Calculated properties

Mo2OBr2 (C2/m, no. 12) | a test of r2SCAN+U+rVV10's magnetic order (no splitting calculated) (remark: not an altermagnet) | mean altermagnetic splitting in HSE06 0.000 eV
CuRhO3 (P-1) | r2SCAN+U+rVV10 | calculated least direct gap 0.27 eV
Gd4Mo4O11 (Pbam) | HSE06 | mean altermagnetic splitting in HSE06 0.003 eV
Mn2Ti3N5 (P4/mmm, no. 123) | r2SCAN | largest atomic moment 3.35 μB | magnetisation 0.21 T | size of the spin polarisation at Fermi level 6 % | lead of parallel spins over the best other order -36 meV per magnetic atom
B1 cesium fluoride | HSE06 | calculated band gap 7.26 eV [experiment: band gap 9.9 eV]
Mn2Ni3Ga (P-3m1, no. 164) | r2SCAN | bulk modulus 155 GPa
GaNb3N6 (Ia-3) | r2SCAN | volume 11.4 Å³ per atom
Fe2AlGe (Fm-3m, no. 225) | r2SCAN | largest atomic moment 1.21 μB | magnetisation 0.00 T | size of the spin polarisation at Fermi level 0.00 % | lead of parallel spins over the best other order -23 meV per magnetic atom